Calculated properties

compound  symmetry  theory  remark  total magnetic moment per atom [Bohr magnetons per atom]  experiment
Cu2O(SO4)  C2/m, no. 12  PBE  in its own antiferromagnetic order  0.00  CuS0.5O2.5 (alloy, C2/m): saturation moment per atom = 0.0575 μB (along b, 1.5 K, neutron diffraction)
orthorhombic perovskite NaMnF3  -  PBE+U  in its own antiferromagnetic order  0.00  -
CeRhIn5  P4/mmm, no. 123  r2SCAN+rVV10  in its own antiferromagnetic order  0.00  -
alpha-Co  P63/mmc, no. 194  AM05  -  1.58  saturation moment per atom = 1.71 μB (hcp)
NaCeP2Se6  P21/c  r2SCAN  -  0.10  -
CoB  Pnma  r2SCAN+rVV10  -  0.00  -
kagome-staircase Ni3V2O8  -  BLYP  -  0.15  -
Ni2P  P-62m, no. 189  RPBE  -  0.00  -
tetragonal Fe2B  -  revPBE+D3  -  1.17  saturation moment per atom = 1.28 μB (Al2Cu type, bulk magnetic measurements)
D022 VNi3  -  vdW-DF2  -  0.00  -
potassium red bronze (KMo3O9)  -  LDA  -  0.00  -
Sc5Pb3  P63/mcm  vdW-DF-cx  -  0.00  -
rock-salt EuS  -  PBE0  -  3.50  saturation moment per atom = 3.44 μB (rock-salt)
pyrophanite (MnTiO3)  R-3  PBE  in its own antiferromagnetic order  0.00  -
chalcanthite (CuSO4·5H2O)  -  r2SCAN0  -  0.05  -
B20 MnSi  -  r2SCAN0  -  0.01  saturation moment per atom = 0.2 μB (cubic B20, single crystal, SQUID magnetometry)
Cr5Si3  I4/mcm, no. 140  r2SCANh  in its own antiferromagnetic order  0.00  -
CdCl2-type NiI2  -  OFR2  in its own antiferromagnetic order  0.00  -
pyrite-type NiSe2  Pa-3  RPBE  in its own antiferromagnetic order  0.00  -
Gd3Ga5O12 garnet  -  HSEsol  in its own antiferromagnetic order  0.00  -
CrSi  P213, no. 198  OFR2  -  0.43  -
L12 FeNi3  Pm-3m, no. 221  r2SCAN0  -  1.52  saturation moment per atom = 1.2 μB (Cu3Au type, ordered, approximate)
beta-FeSO4  -  r2SCAN  in its own antiferromagnetic order  0.00  -
alpha-MnAs  -  revPBE  -  1.56  saturation moment per atom = 1.65 μB (0 K, absolute saturation)
Ba2Cu3O4Cl2  I4/mmm, no. 139  RPBE  in its own antiferromagnetic order  0.00  -
MnV2O4  Fd-3m, no. 227  r2SCAN+D3  D3 may have made this false  0.43  saturation moment per atom = 0.293 μB (spinel)
Yb2Ti2O7  Fd-3m  AM05  -  0.18  -
Fe2B2O5  P-1, no. 2  AM05  in its own antiferromagnetic order  0.00  -
GdCd4O(BO3)3  Cm  HSE06  in its own antiferromagnetic order  0.00  -
TbFeO3  Pnma, no. 62  PBE+U  in its own antiferromagnetic order; 4f moments left out  0.00  -
EuIr2Si2  I4/mmm  r2SCAN  in its own antiferromagnetic order  0.00  -
211 MAX phase Ti2AlC  -  MS2  -  0.00  -